Simulation summary

[PBEsol] TiTaCu₂ [Pmmm]: enthalpy of formation = 0.03 eV atom⁻¹
[LDA] BaSn₂PAs [P4mm], pressure: 1.5 GPa (remark: doubtful): density of states N(E) averaged over approximately EF ± 0.2 eV = 0.409 states/eV per atom
[PET-MAD-S 1.6 (machine-learned potential)] ordered CdSe₀.₈Te₀.₂ [I-4m2]: shear modulus (VRH average) = 15.62 GPa, Hill-averaged Young's modulus = 42.04 GPa, elastic tensor component C11 = 71.18 GPa, elastic tensor component C12 = 26.31 GPa, elastic tensor component C13 = 39.17 GPa, elastic tensor component C33 = 56.17 GPa
[rVV10] NiBN₂ [P-6m2]: total DOS at the Fermi energy = 0.404 states/eV per atom
[LAK] Mg₁₀TlGa [C2], -3% isotropic strain within the (001) plane: V/N = 21.3 Å³ per atom
[PBEsol] Li4MoFe3P4 [Amm2]: density of states N(E) averaged over approximately EF ± 0.4 eV = 0.527 states/eV per atom, spin polarisation near the Fermi level = -30.33 %, maximum local spin moment = 1.278 μ_B
[LDA] TiZr₂O₆ [Immm], pressure: 5 GPa: calculated Eg (direct) = 1.862 eV
[MACE-MPA-0+D3(BJ) (machine-learned potential)] ordered W₀.₅Mo₀.₅S₂ [P-6m2]: V/N = 17.9 Å³ per atom
[PBEsol] NiCu₂ [Immm]: V/N = 11.0 Å³ per atom
[PBE] Cs₂TlBiBr₆ [Fm-3m], -0.75% isotropic strain within the (001) plane: mass per unit volume = 4.413 g/cm^3, mean NN distance = 3.171 angstrom, shortest Cs–X distance (X in the first shell) = 4.244 angstrom, longest Cs bond length in the first coordination shell = 4.264 angstrom, (001) out-of-plane strain = 0.214 %
[HSEsol] ZrSn₂S₃Se₃, nanosheet, at the lattice parameters of TiSn₂S₃Se₃: calculated band gap Eg = 1.08 eV
[r2SCAN+rVV10] Ag₂Cu₂SeTe [P4mm]: V/N = 18.6 Å³ per atom
[PBE+D3(BJ)] Ta₂PdS₆ [C2/m]: density of states N(E) averaged over approximately EF ± 0.2 eV = 0.140 states/eV per atom
[r2SCAN] SrPbPBr [Pmm2]: mass per unit volume = 4.016 g/cm^3, mean NN distance = 2.824 angstrom, a-axis length = 4.201 angstrom, b = 4.938 angstrom, unit cell dimension c = 8.087 angstrom, average distance from the Sr site to its 4 nearest neighbors = 2.956 angstrom
[PET-OMat-S (machine-learned potential)] Ba₂GeVS₆ [P-3m1]: elastic tensor component C11 = 74.70 GPa, elastic tensor component C12 = 29.32 GPa, elastic tensor component C13 = 19.07 GPa, elastic tensor component C33 = 87.43 GPa, elastic tensor component C44 = -16.48 GPa
[LDA] rutile SnO₂ [P4₂/mnm] (remark: without LO-TO splitting): highest-frequency Γ mode without LO–TO splitting = 745 cm^-1 [experiment: highest zone-centre phonon = 776 cm⁻¹ (rutile, B2g Raman)]
[r2SCAN] Ni4AlAs3 [P-3m1], P-3m1 order with 25% unlike pairs: density of states N(E) averaged over approximately EF ± 0.4 eV = 0.487 states/eV per atom
[HSE06] alpha-CsCl, -1.5% isotropic strain within the (001) plane: calculated band gap Eg = 6.79 eV [experiment: unstrained CsCl (CsCl type, Pm-3m): band gap = 8.3 eV (mostly low-temperature values)]
[LDA] wurtzite CdTe: reciprocal of the direction-averaged inverse hole effective mass = 0.143 mₑ [experiment: CdTe (F-43m): hole mass = 0.72 m_e]
[r2SCAN+rVV10] AgCuSnBi [P3m1]: density of states N(E) averaged over approximately EF ± 0.2 eV = 0.373 states/eV per atom, mean Fermi speed = 8.721 10⁵ m/s
[r2SCAN] Hf₂VN₃ [Immm], AFM, alternating (110) planes (remark: doubtful: it includes the strain energy of another functional's geometry): ΔE with respect to the FM-initialized state = 115.8 meV per V atom
[non-SCC DFTB (tight binding)] BN [F-43m], -2.4% uniaxial strain along [110] (remark: without LO-TO splitting): highest-frequency Γ mode without LO–TO splitting = 974 cm^-1 [experiment: unstrained BN (zinc blende (cubic), F-43m): highest zone-centre phonon = 1056 cm⁻¹ (Raman scattering)]
[PW91] WTiMoS6, sheet, -0.5% uniaxial strain in its plane, at right angles to a shortest lattice vector: ionization potential (IP) = 6.20 eV
[PBE] WC-type VN (remark: doubtful): density of states N(E) averaged over approximately EF ± 0.2 eV = 0.153 states/eV per atom